Simulation summary

## In2PAs (R3m, No. 160), +2% uniaxial deformation along [11-20]
LAK results
theoretical energy gap: 0.52 eV

## SnNiSbF7 (Cmcm, No. 63)
PBE+U results
formation energy from the elements: -2.14 eV/atom

## Fe5Co4Pt2Ni3 (P4mm), -3% uniaxial strain along [001]
PBE results
a: 2.922 Å
unit cell dimension c: 19.67 Å
theoretical density: 10.69 g/cm3
average nearest-neighbour interatomic distance: 2.461 Å
d_min(Pt–first shell): 2.615 Å
longest Pt bond length in the first coordination shell: 2.922 Å

## Ir2GeSi (P2_1, No. 4), (001) in-plane biaxial strain of -0.75%
PBE results
a: 4.809 Å
b lattice parameter: 4.801 Å
unit cell dimension c: 4.898 Å
theoretical density: 14.25 g/cm3
average nearest-neighbour interatomic distance: 2.507 Å
d_min(Ge–first shell): 2.524 Å

## Li-Na-Pb compound Li2NaPb (Fm-3m, No. 225)
PBE results
electronic density of states near the Fermi level (within about 0.2 eV): 0.433 states/eV per atom
mean Fermi velocity ⟨v_F⟩: 6.381 10⁵ m/s
free-carrier plasma energy averaged over all directions: 4.815 eV
direction-averaged resistivity scaling figure of merit (ρ_0λ): 14.54 10⁻¹⁶ Ω m²

## WHfTe4 (tungsten hafnium telluride), nanosheet
r²SCAN results
average nearest-neighbour interatomic distance: 2.786 Å
distance between the outermost atomic planes: 3.625 Å
a: 3.763 Å
b lattice parameter: 6.498 Å
average distance from the Hf site to its 8 nearest neighbors: 3.071 Å

## WMoO6 (tungsten molybdenum oxide) (P2_1, No. 4), +0.75% uniaxial deformation along [100]
r²SCAN results
remark: doubtful: the cells may differ in a second way, such as a distortion that only some of them made, so their differences needn't come from the stated change
reciprocal of the direction-averaged inverse hole effective mass: 1.653 m0
strain energy E_s: -0.432 meV/atom

## HfSiC2 (P3m1, No. 156)
SevenNet-0 (machine-learned potential) results
elastic constant C44: 37.09 GPa
Voigt-Reuss-Hill Poisson ratio ν_VRH: 0.358
v_L (polycrystal): 6.114 km s⁻¹
polycrystalline transverse sound velocity: 2.876 km s⁻¹
Debye temperature from elastic constants: 410.1 K

## Sc7InN8 (scandium indium nitride) (C2/m, No. 12), +2.25% uniaxial deformation along [010]
PBE results
longest Sc bond length in the first coordination shell: 2.322 Å
average transverse strain: -0.509 %

## VPt3 (Pm-3m)
r²SCAN results
volume per atom: 14.8 Å3/atom
measured: volume = 14.59 Å³/atom (diffraction)

## Mn-Fe-Ni compound MnFe2Ni3 (Pmma, No. 51), +0.75% uniaxial deformation along [001]
MEAM (force field) results
volume per atom: 11.6 Å3/atom

## clausthalite (PbSe), (001) in-plane biaxial strain of +2%
GFN1-xTB (tight binding) results
strain energy E_s: 17.76 meV/atom
avg. in-plane stress (+ = tension): 5.202 GPa

## GaNbC2 (gallium niobium carbide) (P6_3mc, No. 186)
RPBE results
volume per atom: 14.0 Å3/atom

## MgZn5Te6 (magnesium zinc telluride) (Cm, No. 8)
PBE results
reciprocal of the direction-averaged inverse hole effective mass: 0.245 m0

## CuCdInO3 (copper cadmium indium oxide) (P3m1, No. 156), 10 GPa
PBEsol results
volume per atom: 11.3 Å3/atom

## body-centered cubic Tl
LDA results
volume per atom: 27.7 Å3/atom
measured: volume = 29.25 Å³/atom (diffraction)